## orthorhombic AlGa₂PAs₂ (Imm2, #44), uniaxial strain ε = +2.4% along [001]
PBE results
unit-cell parameter a: 3.977 angstrom
unit-cell edge length b: 11.93 angstrom
lattice parameter c: 5.794 angstrom
mass density: 4.195 g/cm3
mean NN distance: 2.431 angstrom
shortest P–neighbor distance in the first coordination shell: 2.402 angstrom

## hexagonal SnMn₃ (P6₃/mmc, #194)
PBE results
unit-cell parameter a: 5.446 angstrom
lattice parameter c: 4.314 angstrom
mass density: 8.498 g/cm3
mean NN distance: 2.531 angstrom
expt.: a = 5.67, c = 4.53 Å (diffraction)

## rhombohedral TiNaNBr (R3m, #160), ε_biax = +1% in the (112̄0) plane
PBEsol results
unit-cell parameter a: 3.327 angstrom
lattice parameter c: 20.24 angstrom
mass density: 4.260 g/cm3
mean NN distance: 2.360 angstrom
shortest Na–neighbor distance in the first coordination shell: 2.584 angstrom
maximum first-shell Na–neighbour separation r_max: 2.605 angstrom

## hexagonal MgLi₇ (P6̄m2, #187)
PBEsol results
unit-cell parameter a: 6.075 angstrom

## RuCo2NiSi8 (P2/m)
PBE results
unit-cell parameter a: 6.701 angstrom
unit-cell edge length b: 3.831 angstrom
lattice parameter c: 6.715 angstrom
mass density: 5.147 g/cm3
mean NN distance: 2.327 angstrom
lattice parameter β (conventional cell): 109.9 degrees

## rock-salt bismuth monoselenide
PBE results
unit-cell parameter a: 6.163 angstrom
mass density: 8.172 g/cm3
mean NN distance: 3.081 angstrom
shortest Bi–neighbor distance in the first coordination shell: 3.081 angstrom
maximum first-shell Bi–neighbour separation r_max: 3.081 angstrom
expt.: a = 5.99 Å (halite, 298 K); BiSe (nevskite, P-3m1): density 8.31 g/cm³ (from X-ray cell)

## trigonal AlBN₂ (P3m1, #156), P = 4 GPa
rev-vdW-DF2 results
unit-cell parameter a: 2.771 angstrom
lattice parameter c: 13.90 angstrom
mass density: 3.547 g/cm3
mean NN distance: 1.663 angstrom
shortest Al–neighbor distance in the first coordination shell: 1.798 angstrom
maximum first-shell Al–neighbour separation r_max: 1.874 angstrom

## MgVGa2 (P-43m)
PBE results
unit-cell parameter a: 6.573 angstrom